Computed values

formula, symmetry, system, functional, remark, result, experimental value
Mg3Zn5S5Te3, P3m1, "As substituting for S (site 5 of 5), 1 in 15", r2SCAN, -, cell parameter a 4.067 Å; cell parameter along the c axis 27.08 Å; average of the 4 shortest interatomic distances from the doping site 2.410 Å; ΔV/V (per-atom volumes) 0.404 %, -
Al₂MoO₆, "P4₂/mnm, #136", -, HSE06, -, cell parameter a 4.479 Å; cell parameter along the c axis 8.547 Å; crystallographic density D_x 4.762 g/cm3; ⟨d_NN⟩ 1.879 Å; minimum interatomic distance 1.871 Å, -
In₇P₆As, "Cm, #8", "Sb on the P site (site 6 of 6), doped with 16.7% antimony", HSE06, -, cell parameter a 18.54 Å; cell parameter along the b axis 4.258 Å; cell parameter along the c axis 10.42 Å; average of the 4 shortest interatomic distances from the doping site 2.769 Å; ΔV/V (per-atom volumes) 4.549 %, -
SrClBr, "P4/nmm, #129", -, r2SCAN, -, cell parameter a 5.098 Å; cell parameter along the c axis 7.192 Å, -
Mg₅MnS₆, "C2/m, #12", -, r2SCAN, -, cell parameter a 6.372 Å; cell parameter along the b axis 11.04 Å; cell parameter along the c axis 6.371 Å, -
Sr₂LaTaO₆, "P2₁/c, #14", -, r2SCAN, -, cell parameter a 5.889 Å; cell parameter along the b axis 6.069 Å; cell parameter along the c axis 10.25 Å, -
Sr2Cu4AlGe3, C222, "Ni substituting for Cu (site 3 of 3), 1 in 12", r2SCAN, -, cell parameter a 5.966 Å; cell parameter along the b axis 5.963 Å; cell parameter along the c axis 10.26 Å; average of the 5 shortest interatomic distances from the doping site 2.424 Å; ΔV/V (per-atom volumes) -0.552 %, -
CsCl-type PdAl, -, "Hf on the Pd site, doped with 6.25% hafnium", r2SCAN, -, cell parameter a 3.073 Å; average of the 8 shortest interatomic distances from the doping site 2.764 Å; ΔV/V (per-atom volumes) 2.196 %, -
AuSnBi, "P3m1, #156", "Sb on the Sn site, 1 of 9 replaced", r2SCAN, -, cell parameter a 4.261 Å; cell parameter along the c axis 5.160 Å; average of the 3 shortest interatomic distances from the doping site 2.738 Å; ΔV/V (per-atom volumes) -0.216 %, -
Mo₂GaC MAX phase, "P6₃/mmc, #194", "W on the Mo site, 1 of 16 replaced", r2SCAN, -, cell parameter a 3.059 Å; cell parameter along the c axis 13.07 Å; average of the 3 shortest interatomic distances from the doping site 2.100 Å; ΔV/V (per-atom volumes) 0.009 %, -
YAgPd₆O₈, "Pm-3, #200", "N on the O site, 1 of 16 replaced", r2SCAN, -, cell parameter a 5.776 Å; average of the 3 shortest interatomic distances from the doping site 1.971 Å; ΔV/V (per-atom volumes) -0.026 %, -
BiAt, "C2/m, #12", "As on the Bi site (3-fold site), 1 of 12 replaced", r2SCAN+D3(BJ), -, cell parameter a 15.16 Å; cell parameter along the b axis 4.376 Å; cell parameter along the c axis 10.75 Å; average of the 3 shortest interatomic distances from the doping site 2.785 Å; ΔV/V (per-atom volumes) -1.404 %, -
CaInB₂O₆, "R-3, #148", "Si on the In site, 1 of 4 replaced", r2SCAN, -, cell parameter a 4.839 Å; cell parameter along the c axis 16.30 Å; average of the 6 shortest interatomic distances from the doping site 1.817 Å; ΔV/V (per-atom volumes) -4.503 %, -
ZrMnZn₄, "F-43m, #216", -, PBEsol, -, cell parameter a 7.003 Å; crystallographic density D_x 7.886 g/cm3; ⟨d_NN⟩ 2.608 Å; average distance between Zn and its 6 nearest neighbours 2.476 Å, -
TaCoNiSi₃, "R3m, #160", "Mn on the Co site, 1 of 4 replaced", r2SCAN, -, cell parameter a 3.850 Å; cell parameter along the c axis 19.63 Å; average of the 8 shortest interatomic distances from the doping site 2.371 Å; ΔV/V (per-atom volumes) 0.856 %, -
BeZn₄S₅, "R3m, #160", -, HSE06, -, cell parameter a 3.758 Å; cell parameter along the c axis 46.19 Å; crystallographic density D_x 3.800 g/cm3; ⟨d_NN⟩ 2.270 Å; minimum interatomic distance 2.085 Å, -
FeRh₄AuGa₂, "P4/mmm, #123", -, PBEsol, -, cell parameter a 4.048 Å; cell parameter along the c axis 6.756 Å, -
V₄InGaC₂, "P-6m2, #187", -, r2SCAN, -, cell parameter a 2.965 Å; cell parameter along the c axis 13.15 Å; crystallographic density D_x 6.840 g/cm3; ⟨d_NN⟩ 2.213 Å; minimum interatomic distance 2.013 Å, -
B2 ZrCo, Pm-3m, -, r2SCAN, not the ground state, cell parameter a 3.207 Å; crystallographic density D_x 7.558 g/cm3; ⟨d_NN⟩ 2.778 Å; minimum interatomic distance 2.778 Å, "a = 3.181 Å (CsCl type), density 7.7 g/cm³"
Fr₂LiYAt₆, "I4/mmm, #139", "Br on the At site, 1 of 18 replaced", r2SCAN, "doubtful: the k-mesh, or the interpolation on it, may be too coarse", cell parameter a 8.758 Å; cell parameter along the c axis 12.31 Å, -
SrY2Sn9, P4/mmm, "Hf substituting for Y, 1 in 4", r2SCAN, "doubtful: the cells may differ in a second way, such as a distortion that only some of them made, so their differences needn't come from the stated change", cell parameter a 4.756 Å; cell parameter along the c axis 14.19 Å; average of the 12 shortest interatomic distances from the doping site 3.246 Å; ΔV/V (per-atom volumes) 0.335 %, -
K₂FeC₄O₄, "Fddd, #70", -, r2SCAN, -, cell parameter a 5.539 Å; cell parameter along the b axis 11.51 Å; cell parameter along the c axis 22.95 Å, "a = 5.543, b = 11.557, c = 23.072 Å (diffraction, on the paper's own axes)"
Fe₁₁Si₅, "Pm-3m, #221", -, r2SCAN, -, cell parameter a 5.535 Å, -
Au₅Zn₄Ge, "P4/mmm, #123", -, PBEsol, -, cell parameter a 3.204 Å; cell parameter along the c axis 15.41 Å; crystallographic density D_x 13.85 g/cm3; ⟨d_NN⟩ 2.727 Å; minimum interatomic distance 2.712 Å, -